Calculations on RhCo (space group P-3m1) with DFT (PBE) yield a lattice constant a of 2.653 Å, a lattice constant c of 8.388 Å, a density of 10.51 g/cm³ and a mean distance to the nearest neighbour of 2.522 Å.
With DFT (PBEsol), we obtain for Ag₂NiSn (space group P4/nmm, tetragonal) (-1.5% biaxial strain in the (001) plane) a lattice constant a of 4.127 Å, a lattice constant c of 7.534 Å, a density of 10.17 g/cm³, a mean distance to the nearest neighbour of 2.695 Å, a shortest distance from Ag to its first shell of neighbours of 2.701 Å and a longest distance from Ag to its first shell of neighbours of 3.315 Å.
With DFT (PBEsol), we obtain for Y₈O₈STe₃ (space group P4/mmm, tetragonal) (at 8 GPa) a lattice constant a of 3.770 Å, a lattice constant c of 23.50 Å, a density of 6.236 g/cm³, a mean distance to the nearest neighbour of 2.393 Å, a shortest distance from S to its first shell of neighbours of 3.162 Å and a longest distance from S to its first shell of neighbours of 3.892 Å.
With DFT (PBEsol), we obtain for Fe₇Co₄Ni₃ (space group P4/mmm, tetragonal) a lattice constant a of 2.854 Å, a lattice constant c of 18.90 Å, a density of 8.657 g/cm³, a mean distance to the nearest neighbour of 2.425 Å, a shortest distance from Fe to its first shell of neighbours of 2.420 Å and a longest distance from Fe to its first shell of neighbours of 2.854 Å.
With DFT (PBEsol), we obtain for TaSiAs (space group P4/nmm) (+0.5% biaxial strain in the (001) plane) a lattice constant a of 3.499 Å, a lattice constant c of 7.838 Å, a density of 9.828 g/cm³, a mean distance to the nearest neighbour of 2.606 Å, a shortest distance from Ta to its first shell of neighbours of 2.656 Å and a longest distance from Ta to its first shell of neighbours of 2.789 Å. Measurements on unstrained TaSiAs (tetragonal, P4/nmm) find a = 3.499, c = 7.857 Å.
With DFT (PBE), we obtain for α-MnTe a lattice constant a of 4.087 Å, a lattice constant c of 6.406 Å, a density of 6.543 g/cm³, a mean distance to the nearest neighbour of 2.852 Å, a shortest distance from Mn to its first shell of neighbours of 2.852 Å and a longest distance from Mn to its first shell of neighbours of 3.203 Å. Experimentally, it has a = 4.12, c = 6.69 Å (NiAs type) and a density of 6.2 g/cm³ (hexagonal).
With DFT (PBEsol), we obtain for LaCuOS (space group P4/nmm) a lattice constant a of 3.936 Å, a lattice constant c of 8.381 Å, a density of 6.408 g/cm³, a mean distance to the nearest neighbour of 2.360 Å, a shortest distance from S to its first shell of neighbours of 2.381 Å and a longest distance from S to its first shell of neighbours of 2.381 Å. As measured, LaCuOS (P4/nmm) has a = 3.994, c = 8.521 Å and a density of 6.14 g/cm³ (measured density).
Calculations on ordered Sn₀.₂₅Ge₀.₂₅Si₀.₅O₂ (space group P2/m, monoclinic) with DFT (PBE) yield a lattice constant a of 4.440 Å, a lattice constant b of 2.892 Å, a lattice constant c of 8.929 Å, a density of 5.439 g/cm³, a mean distance to the nearest neighbour of 1.844 Å and a β of the conventional cell of 90.91 °.
With r2SCAN meta-GGA, we obtain for HfZrN₂O (space group Cm, monoclinic) a lattice constant a of 13.69 Å, a lattice constant b of 3.265 Å, a lattice constant c of 8.175 Å, a density of 8.707 g/cm³, a mean distance to the nearest neighbour of 2.125 Å and a β of the conventional cell of 100.6 °.
With PBE+U, we obtain for Lu2GdNi6Al9 (space group P6/mmm) a lattice constant a of 8.975 Å and a lattice constant c of 4.052 Å.
With rev-vdW-DF2, we obtain for PbSn₃O₄ (space group Cm, monoclinic) a lattice constant a of 5.120 Å, a lattice constant b of 4.714 Å, a lattice constant c of 12.05 Å, a density of 7.164 g/cm³, a mean distance to the nearest neighbour of 2.169 Å and a β of the conventional cell of 91.33 °.
With PBE+D3(BJ), we obtain for SnO (space group Cmce) (started as Cmce (form 1)) a lattice constant a of 4.590 Å, a lattice constant b of 5.125 Å, a lattice constant c of 11.83 Å, a density of 6.431 g/cm³, a mean distance to the nearest neighbour of 2.164 Å and a shortest distance from Sn to another atom of 2.164 Å. Experiment gives SnO (tetragonal, P4/nmm) a density of 6.45 g/cm³ (298 K).
Calculations on Sn2SSe (space group Pmm2) with DFT (PBEsol) yield a lattice constant a of 4.128 Å, a lattice constant b of 5.846 Å, a lattice constant c of 4.166 Å, a density of 5.756 g/cm³, a mean distance to the nearest neighbour of 2.845 Å and a shortest distance from Sn to another atom of 2.788 Å.
Calculations on WMoO6 (space group P21) with DFT (PBEsol) yield a lattice constant a of 3.894 Å, a lattice constant b of 7.509 Å, a lattice constant c of 7.628 Å, a density of 5.595 g/cm³, a mean distance to the nearest neighbour of 1.784 Å and a β of the conventional cell of 90.04 °.
Calculations on NaBaMnF₆ (space group Cc, monoclinic) with PBE+U yield a lattice constant a of 5.614 Å, a lattice constant b of 10.02 Å, a lattice constant c of 10.89 Å and a β of the conventional cell of 90.90 °.
Calculations on YInGa4N6 (space group Cm) (+1.2% biaxial strain in the (010) plane) with DFT (PBE) yield a lattice constant a of 5.932 Å, a lattice constant b of 10.08 Å, a lattice constant c of 5.419 Å, a density of 5.806 g/cm³, a mean distance to the nearest neighbour of 2.020 Å and a shortest distance from Y to its first shell of neighbours of 2.263 Å.
Calculations on MnCoNi₆ (space group Pmm2, orthorhombic) with DFT (PBEsol) yield a lattice constant a of 4.009 Å, a lattice constant b of 4.935 Å, a lattice constant c of 4.288 Å, a density of 9.122 g/cm³ and a mean distance to the nearest neighbour of 2.439 Å.
Calculations on Sm₂TiAlO₆ (space group P4/mmm, tetragonal) (at 1.5 GPa) with DFT (PBE) yield a lattice constant a of 3.851 Å, a lattice constant c of 7.649 Å, a density of 6.903 g/cm³, a mean distance to the nearest neighbour of 2.053 Å, a shortest distance from O to its first shell of neighbours of 1.881 Å and a longest distance from O to its first shell of neighbours of 1.944 Å.
Calculations on CdHgS2 (space group P3m1) (+2% uniaxial strain along [0001]) with DFT (PBEsol) yield a lattice constant a of 4.124 Å, a lattice constant c of 6.885 Å, a density of 6.176 g/cm³, a mean distance to the nearest neighbour of 2.541 Å, a shortest distance from Hg to its first shell of neighbours of 2.551 Å and a longest distance from Hg to its first shell of neighbours of 2.558 Å.
Calculations on LaLuAl2O6 (space group R32) (-1.2% biaxial strain in the (0001) plane) with r2SCAN meta-GGA yield a lattice constant a of 5.239 Å, a lattice constant c of 12.94 Å, a density of 7.514 g/cm³, a mean distance to the nearest neighbour of 1.966 Å, a shortest distance from O to its first shell of neighbours of 1.872 Å and a longest distance from O to its first shell of neighbours of 1.899 Å.
With r2SCAN meta-GGA, we obtain for ordered ThSbSe₀.₅S₀.₅ (space group P2₁/m, monoclinic) (at 3 GPa) a lattice constant a of 8.389 Å, a lattice constant b of 4.189 Å, a lattice constant c of 8.613 Å, a density of 8.982 g/cm³, a mean distance to the nearest neighbour of 2.935 Å and a mean distance from the Sb site to its 8 nearest neighbours of 3.124 Å.
With DFT (PBEsol), we obtain for ZnSiN2 (space group R3m) (-2.4% biaxial strain in the (0001) plane) a lattice constant a of 2.985 Å, a lattice constant c of 15.69 Å, a density of 4.998 g/cm³, a mean distance to the nearest neighbour of 1.764 Å, a shortest distance from N to its first shell of neighbours of 1.645 Å and a longest distance from N to its first shell of neighbours of 2.080 Å.
With PBE+D3(BJ), we obtain for P4SeS5 (space group Cm) (at 0.5 GPa) a lattice constant a of 12.56 Å, a lattice constant b of 3.413 Å, a lattice constant c of 8.734 Å, a density of 3.225 g/cm³, a mean distance to the nearest neighbour of 2.237 Å and a shortest distance from Se to its first shell of neighbours of 2.425 Å.
With DFT (PBEsol), we obtain for MoW2O9 (space group Cmmm) a lattice constant a of 7.391 Å, a lattice constant b of 12.78 Å, a lattice constant c of 3.796 Å, a density of 5.628 g/cm³ and a mean distance to the nearest neighbour of 1.898 Å.